Calculated properties

When tetragonal Sr2CuFeO3S (space group P4/nmm, no. 129) is calculated with PBEsol, the N(E) within ~0.4 eV of E_F is 0.354 states/eV per atom, the near-E_F spin polarization is -70.78 % and the maximum site-projected spin moment is 3.281 μB. In experiments on it, the ordered moment is 3.42 μB (for Fe, 1.5 K, neutron powder diffraction). When neutral Va(Zn) (site 3 of 3) in monoclinic ZrPt6Zn5 (space group C2/m, no. 12) (36-atom cell) is calculated with PBEsol (remark: doubtful), the N(E) within ~0.4 eV of E_F is 0.270 states/eV per atom. We ran HSE12s on Zn(Au) (3-fold site) in trigonal Sr2Au6Ge3 (space group P31m, no. 157) (1 in 18) and found that its N(E) within ~0.4 eV of E_F is 0.350 states/eV per atom. We ran BEEF-vdW on BaAuGe (space group P63/mmc) and found that its N(E) within ~0.4 eV of E_F is 0.736 states/eV per atom. We ran BLYP on MgPt4Ni2Pd2 (space group Imm2) and found that its N(E) within ~0.4 eV of E_F is 1.185 states/eV per atom, its near-E_F spin polarization is -15.10 % and its maximum site-projected spin moment is 0.393 μB. We ran PBEsol on Ge(Si) in tetragonal Fe6AlSi (space group P4/mmm, no. 123) (1 in 4) and found that its N(E) within ~0.4 eV of E_F is 0.747 states/eV per atom, its near-E_F spin polarization is -39.79 %, its net magnetic moment of the simulation cell (spin only) is 52.57 μB and its maximum site-projected spin moment is 2.318 μB. We ran r2SCAN+D3(BJ) on rhombohedral Y4RuIr2 (space group R-3m, no. 166) and found that its N(E) within ~0.4 eV of E_F is 0.507 states/eV per atom. We ran HSE06 on Ge(As) in hexagonal ordered TaAs0.4P0.6 (space group P-6m2, no. 187) (1 in 6) and found that its N(E) within ~0.4 eV of E_F is 0.191 states/eV per atom. We ran AM05 on inverse Heusler Mn2CoGe (remark: doubtful) and found that its N(E) within ~0.4 eV of E_F is 0.816 states/eV per atom, its near-E_F spin polarization is 59.81 % and its maximum site-projected spin moment is 2.665 μB. We ran optB86b-vdW on Cr(Mo) in tetragonal Ti2MoPd (space group P4/mmm, no. 123) (1 in 8) and found that its N(E) within ~0.4 eV of E_F is 0.780 states/eV per atom. We ran LDA on neutral Y(Mg) in tetragonal MgYSn2 (space group I-42m, no. 121) (32-atom cell) and found that its N(E) within ~0.4 eV of E_F is 0.324 states/eV per atom. We ran LDA on neutral Va(Fe) in orthorhombic TiFeSi (space group Pnma, no. 62) (24-atom cell) and found that its N(E) within ~0.4 eV of E_F is 0.701 states/eV per atom. When Ca3LaNi8 (space group R3m) is calculated with LDA, the N(E) within ~0.4 eV of E_F is 0.792 states/eV per atom. When Pb(Si) in γ-Nb5Si3 (1 in 12) is calculated with r2SCAN-L (remark: doubtful: the average over energy may be far from the value at the Fermi level itself, and can even change the other way), the N(E) within ~0.4 eV of E_F is 0.597 states/eV per atom. We ran PBEsol on As(P) in hexagonal Cu3P (1 in 6) and found that its N(E) within ~0.4 eV of E_F is 0.174 states/eV per atom. When Ba2Pt3PdZn4 (space group P-4m2) is calculated with rMS-RPBEl, the N(E) within ~0.4 eV of E_F is 0.334 states/eV per atom.